Computed values

tetragonal Mg-La-In compound Mg2La3In [P4/mmm, tetragonal], (101) facet, 14.8 Å thin film | r²SCAN+SOC | density of electronic states g(E) within roughly 0.2 eV on either side of the Fermi level 1.027 states/eV per atom
orthorhombic Ta-Co compound TaCo5 [Cmmm, orthorhombic], (100) facet, 5.3 Å thin film | LDA (remark: doubtful: it includes the strain energy of another functional's geometry) | surface energy 3.7 J/m2
orthorhombic La-Co-Ga compound LaCo2Ga5 [Immm, orthorhombic] | r²SCAN+rVV10 | formation energy per atom -0.4 eV atom⁻¹
rhombohedral barium thallium tungsten oxide (BaTl2W2O8) [R-3m, rhombohedral] | HSE06 | calculated energy band gap 5.2 eV
HfZr2S3Se3 [R3], sheet, 1 layer | PET-OMAD-S+D3(BJ) (machine-learned potential) | formation energy per atom -1.3 eV atom⁻¹
tetragonal ordered In0.8Al0.2Sb [I-4m2, tetragonal] | r²SCAN+rVV10 | formation energy per atom -0.2 eV atom⁻¹
tetragonal Sc-Ru-Pd compound Sc2RuPd [P4/mmm, tetragonal] | SCAN (remark: doubtful) | density of electronic states g(E) within roughly 0.4 eV on either side of the Fermi level 0.287 states/eV per atom
Sr2CoWO6 [P21/c] | PBEsol | density of electronic states g(E) within roughly 0.4 eV on either side of the Fermi level 0.339 states/eV per atom | spin polarization near the Fermi level -87.14 % | maximum site-projected spin moment 2.562 Bohr magnetons [experiment: ordered moment = 2.35 μB (powder, for Co, 4 K, neutron diffraction)]
rhombohedral lithium tin bromide (LiSnBr3) [R3c, rhombohedral], (11-20) facet, 7.2 Å thin film | r2SCAN | ionization potential 6.4 eV
cubic strontium iridium silicide (SrIrSi) [P2_13, cubic], (001) facet, 12.9 Å thin film | LDA | density of electronic states g(E) within roughly 0.2 eV on either side of the Fermi level 0.509 states/eV per atom
hexagonal Pb6Se5S [P-62m, hexagonal] | HSE06 | atomic volume 29 Å³ per atom
rock-salt ZnO [Fm-3m] | r2SCAN | calculated largest gap near E_F 1.510 eV | calculated E_gap (HOMO-LUMO) 1.510 eV [experiment: ZnO (phase not stated): band gap = 3.37 eV (bulk literature value)]
cubic ordered Si0.5Sn0.5 [I2_13, cubic], (001) facet, d_slab = 14.3 Å, hydrogen termination | r²SCAN+SOC | E_vac − E_F 4.3 eV
GdPtSi, (110) film, about 7 Å thick, with Ni for the outermost Pt | PBEsol | ⟨d_NN⟩ 2.493 Å | thickness excluding van der Waals radii 5.559 Å | d_NN between a substituted site and the rest of the film 2.204 Å
tetragonal strontium scandium bismuth sulfide (Sr2Sc2Bi2S) [I4/mmm, tetragonal], (100) facet, 7.3 Å thin film | HISS (remark: doubtful: it includes the strain energy of another functional's geometry) | surface energy 0.6 J/m2
cubic Ru-Pd-Ga-Al compound RuPdGaAl [F-43m, cubic], Zn_Ga center, on 1 of 8 sublattice sites | PBEsol | ΔE_sub 0.0 eV
W3Mo [P4/nmm], (100) surface, 6.3 Å film | HSE06 | E_vac − E_F 3.9 eV
rhombohedral magnesium scandium oxide (MgSc2O) [R3m, rhombohedral] | MACE-MPA-0 (machine-learned potential) | softest optical mode frequency at q = 0 (negative if unstable) 86.33 cm-1
AlB2-type YB2 [P6/mmm], Rh substituting for Y, 1 in 8 | PBEsol+DMFT | largest lasting magnetic moment of any d shell in the paramagnetic regime 0.109 Bohr magnetons | largest instantaneous d-shell magnetic moment 1.345 Bohr magnetons
fluorite-type PtSn2, Ru_Sn center, on 1 of 16 sublattice sites | r²SCAN+rVV10+SOC | density of electronic states g(E) within roughly 0.4 eV on either side of the Fermi level 0.418 states/eV per atom
Fe3NiB4 [Imm2] | PBEsol | unit-cell parameter a 2.912 Å | b 2.912 Å | c-axis length 14.66 Å | theoretical density 7.198 g/cc | ⟨d_NN⟩ 1.948 Å | Ni–neighbour distance averaged over the 7 closest atoms 2.125 Å
monoclinic potassium lead zirconium selenide (K2PbZrSe4) [P2/m, monoclinic], neutral Se_i center, 32-atom supercell, elemental reference states | HSE06 (remark: doubtful: it includes the strain energy of another functional's geometry) | defect formation enthalpy ΔH_f 1.2 eV
tetragonal Rh-Zn-In compound Rh2ZnIn5 [P4_2/m, tetragonal], (001) facet, 7.1 Å thin film | PBEsol | surface energy 1.3 J/m2
monoclinic Au-Ag-In compound Au4AgIn [P2/m, monoclinic] | HSE06 | calculated energy band gap 0.0 eV
trigonal ZrMoCN [P3, trigonal], Nb_Zr center (3-fold site), on 1 of 9 sublattice sites | AM05 | density of electronic states g(E) within roughly 0.4 eV on either side of the Fermi level 0.427 states/eV per atom
orthorhombic Ti-Mo compound TiMo6 [Fmmm, orthorhombic], (100) facet, 6.3 Å thin film | r2SCAN | E_vac − E_F 3.8 eV
monoclinic W-Co-Ni compound W2CoNi [C2/m, monoclinic], (010) facet, 6.9 Å thin film | MACE-MPA-0 (machine-learned potential) | surface energy 2.6 J/m2
orthorhombic barium tin oxide (BaSnO3) [Imma, orthorhombic], Sr_Ba center, on 1 of 6 sublattice sites | HSE06 (remark: doubtful) | ΔE_sub 0.1 eV
Zn2HfO4 [Imma, #74], B substituting for Zn (4-fold site), sublattice concentration 1/8 | r2SCAN | unit-cell parameter a 5.744 Å | b 6.292 Å | c-axis length 8.678 Å | average bond length at the dopant site (4 nearest neighbors) 1.548 Å | volume change per atom -4.404 %
trigonal tantalum niobium carbide (Ta5NbC6) [P-3m1, trigonal], neutral V_Ta center (site 2 of 3), supercell of 48 atoms | r2SCAN | density of electronic states g(E) within roughly 0.4 eV on either side of the Fermi level 0.288 states/eV per atom
trigonal Pt-Pd-Ni compound Pt4Pd7Ni [P-3m1, trigonal], Co_Pd center (site 3 of 4), 3.57% Co doping | r2SCAN | density of electronic states g(E) within roughly 0.4 eV on either side of the Fermi level 1.207 states/eV per atom | spin polarization near the Fermi level -23.62 % | total spin moment per cell 18.9 Bohr magnetons | maximum site-projected spin moment 2.265 Bohr magnetons
Ge3BiGaTe6 [Cm], neutral Te vacancy (site 2 of 6), 33-atom cell, from the pure elements | rVV10 | defect formation enthalpy ΔH_f 0.9 eV